First-principles data

Formula & Symmetry & Method & Remark & B0 [GPa] & measured \\
\hline
Mg4Sc4ZnAg & Cmmm & HSE & - & 56 & - \\
rhombohedral AlCdSbSe & R3m, No. 160 & GGA-PBEsol & - & 52 & - \\
monoclinic Sr2As2O2Te2Se & C2/m, No. 12 & GGA-PBEsol & - & 42 & - \\
tetragonal SnCuRu & P4/nmm, No. 129 & PET-MAD-S 1.6 (machine-learned potential) & - & 144 & - \\
trigonal LiCsGeF6 & P312, No. 149 & SevenNet-l3i5 (machine-learned potential) & - & 26 & - \\
tetragonal Ga4Pt3Y & P4/mmm, No. 123 & PET-OMat-S (machine-learned potential) & - & 113 & - \\
tetragonal Ru2VZr & P4/mmm, No. 123 & GGA-PBEsol & - & 222 & - \\
orthorhombic Pd2In4LiSr & Immm, No. 71 & GGA-PBEsol & - & 61 & - \\
NiAgTe & F-43m & PET-OMat-S (machine-learned potential) & - & 87 & - \\
trigonal LuLa2O3 & P-3m1, No. 164 & MACE-MPA-0 (machine-learned potential) & - & 128 & - \\
cubic LuBa2PO6 & Fm-3m, No. 225 & vdW-DF2 & - & 141 & - \\
orthorhombic Al2InNiZn2Ti3 & Amm2, No. 38 & SevenNet-l3i5 (machine-learned potential) & - & 119 & - \\
cubic NiBa2SeO6 & Fm-3m, No. 225 & PET-OMat-S (machine-learned potential) & not the ground state & 124 & - \\
monoclinic ScSrTe3 & C2/m, No. 12 & PET-OMat-S (machine-learned potential) & - & 28 & - \\
Hf3VC4 & Pm-3m & GGA-PBEsol & - & 261 & - \\
PtAl7 & P-1 & EAM (force field) & - & 101 & - \\
orthorhombic InCu2Ba & Pmma, No. 51 & GGA-PBEsol & - & 46 & - \\
monoclinic NbTa2AsP2 & Cc, No. 9 & GAM & - & 200 & - \\
rhombohedral Al5Ga2Sb7 & R3m, No. 160 & PET-OMat-S+D3(BJ) (machine-learned potential) & - & 52 & - \\
tetragonal Zr3BC3 & P4/mmm, No. 123 & GGA-PBEsol & - & 212 & - \\
monoclinic BiBa2SbO5 & P21, No. 4 & GGA-PBEsol & - & 55 & - \\
MgTiF6 & Fm-3m & AM05 & - & 79 & - \\
CaNi2Sn2O7 & I4/mmm & SevenNet-0 (machine-learned potential) & not the ground state & 151 & - \\
merenskyite (PdTe2) & - & GGA-PBEsol & - & 70 & bulk modulus 62.9 GPa (trigonal layered CdI2-type, powder, 300 K, high-pressure XRD) \\